Computed values

Na$_{2}$ZnSe$_{2}$ (Ibam), $\mathrm{N_{Se}}$ defect, N doping level: 12.5% by DFT (r2SCAN) → net spin magnetic moment per cell 1 μ_B, max. atomic spin moment m$_{s}$ 0.568 μ_B
PtTe (R$\bar{3}$m), $\mathrm{Au_{Pt}}$ defect, 1 out of 14 by DFT-LDA (remark: doubtful: it includes the strain energy of another functional's geometry) → substitution energy E$_{sub}$ 0.64 eV
Co$_{2}$Cu$_{3}$ (Immm), (001) surface plane, 6.1 Å thick film by MEAM (force field) → E$_{surf}$ 1.49 J m-2
WAl$_{4}$ (I4/m), (110) surface plane, 13.9 Å thick film by DFT (PBE) → calculated VBM–CBM gap 0.00 eV
θ-Al2Cu (I4/mcm), (101) surface, 7.5 Å film by DFT (PBEsol) → work function Φ 4.50 eV
Cd$_{2}$Sn$_{3}$O$_{8}$ (C2/m) by DFT (PBE) → G$_{H}$ 34.96 GPa, Young's modulus (Voigt–Reuss–Hill average) 94.20 GPa, Voigt-Reuss-Hill Poisson ratio ν$_{VRH}$ 0.347, aggregate compressional wave velocity V$_{P}$ 4.858 km s⁻¹, shear sound speed (polycrystalline) 2.349 km s⁻¹
Ru2P (Pnma), (010) surface, 5.8 Å film by DFT (PBEsol) → E$_{surf}$ 2.45 J m-2
NiFe (R-3m), (10-10) surface, 4.3 Å film by DFT (PBEsol) → work function Φ 4.72 eV
La$_{3}$AlC (Pm$\bar{3}$m), $\mathrm{Sb_{Al}}$ defect, 1 out of 8 by revPBE+D3(BJ) (remark: doubtful: it includes the strain energy of another functional's geometry) → substitution energy E$_{sub}$ -2.48 eV
molybdenum phosphide (P$\bar{6}$m2), (11$\bar{2}$0) surface plane, 8.1 Å thick film by DFT (PBE) → work function Φ 4.54 eV
HfVS$_{4}$ (P2/c), isolated sheet, 2-layer-thick film by PBE+D3(BJ) → net magnetic moment μ 0.17 μB/atom
PbZr$_{2}$SnO$_{8}$ (Cmm2) by DFT (PBEsol) → density ρ 6.782 g/cc, mean nearest-neighbour (NN) spacing 2.088 Å, unit-cell parameter a 6.872 Å, cell parameter along the b axis 6.883 Å, unit-cell parameter c 6.588 Å, average nearest-neighbor distance around Sn (CN = 6) 2.083 Å
ZrV$_{2}$CN$_{2}$ (P3m1), (11$\bar{2}$0) surface plane, 4.5 Å thick film by PW91 → density of states within about 0.2 eV of the Fermi energy 0.645 states/eV per atom
Al$_{2}$GaN$_{3}$ (I4/mmm) by DFT (r2SCAN) → calculated largest spacing between adjacent energy levels near the Fermi level 3.257 eV, calculated energy gap between occupied and unoccupied states 3.257 eV; vs measured: Al2GaN3 (alloy, P63mc): band gap 4.87 eV (film, optical transmittance and reflectance)
B$_{3}$Sb$_{2}$As (Imm2), (100) surface plane, 7.2 Å thick film by DFT-LDA → calculated lowest direct bandgap 0.593 eV
magnesium arsenide (P4$_{2}$/nmc), $\mathrm{V_{Mg}}^{×}$ defect (site 3 of 3), Mg-rich limit, 40-atom supercell by PET-OMat-S (machine-learned potential) → defect formation enthalpy ΔH$_{f}$ 2.84 eV
ReCoB (Pnma) by DFT (PBEsol) → average volume per atom 9.7 Å^3/atom; vs measured: volume 9.94 Å³/atom (diffraction)
Si$_{2}$CGe (R3m), (11$\bar{2}$0) surface plane, 5.1 Å thick film by DFT (r2SCAN) → density of states within about 0.2 eV of the Fermi energy 0.270 states/eV per atom
IrCu6Al (P4/mmm), Ni substituting for Ir, 1 in 4 by DFT-LDA (remark: doubtful: it includes the strain energy of another functional's geometry) → substitution energy E$_{sub}$ -0.14 eV
HfZrTiN3 (P3m1), Nb substituting for Hf, 1 in 4 by DFT (PBE) → density of states within about 0.4 eV of the Fermi energy 0.364 states/eV per atom
Mg$_{3}$Zn$_{4}$O$_{7}$ (Cm), $\mathrm{N_{O}}$ defect (site 1 of 7), N doping level: 7.14% by HSEsol → calculated energy gap between occupied and unoccupied states 1.561 eV, net spin magnetic moment per cell 1 μ_B, max. atomic spin moment m$_{s}$ 0.545 μ_B
GaAl4As3Sb2 (R3m), (11-20) surface, 4.2 Å film by DFT (PBE) → ionisation energy 5.33 eV
LiMg$_{14}$Zr (Amm2), $\mathrm{V_{Mg}}^{×}$ defect (site 1 of 7), 32-atom host supercell, chemical potentials taken from the elemental phases by PET-OMat-S (machine-learned potential) → defect formation enthalpy ΔH$_{f}$ 0.79 eV
ZnNi$_{3}$O$_{4}$ (R$\bar{3}$m), $\mathrm{Ga_{Ni}}$ defect, 1 out of 12 by DFT (r2SCAN) (remark: doubtful: it includes the strain energy of another functional's geometry) → substitution energy E$_{sub}$ 0.06 eV
zinc-blende Si$_{0.5}$Ge$_{0.5}$, (110) surface plane, H-passivated thin film, t = 4.0 Å by DFT-LDA → CBM depth below vacuum 2.62 eV
B$_{4}$As$_{3}$N (P$\bar{4}$3m) by GFN1-xTB (tight binding) → average volume per atom 11.3 Å^3/atom
ordered Mg$_{0.5}$Zn$_{0.5}$F$_{2}$ (Cmmm), $\mathrm{Mg_{Zn}}^{×}$ defect, 24-atom supercell by DFT (PBE) → calculated largest spacing between adjacent energy levels near the Fermi level 5.334 eV, calculated energy gap between occupied and unoccupied states 5.334 eV
SnGe7 (Amm2) by optB88-vdW → density of states within about 0.4 eV of the Fermi energy 0.060 states/eV per atom
cubic titanium monocarbide, (001) surface plane, 10.7 Å thick film by DFT (PBE) → E$_{surf}$ 1.70 J m-2; vs measured: TiC (Fm-3m): mean surface energy 1.19 J/m² (polycrystal)
B1 hafnium monocarbide, (001) surface plane, 13.9 Å thick film by RPBE → density of states within about 0.2 eV of the Fermi energy 0.127 states/eV per atom
BaHfO$_{2}$ (R3m) by MACE-MPA-0 (machine-learned potential) → formation energy -2.45 eV atom⁻¹
cubic rubidium hexabromostannate, (111) surface plane, 19.1 Å thick film by revPBE+D3(BJ) → ionisation energy 6.30 eV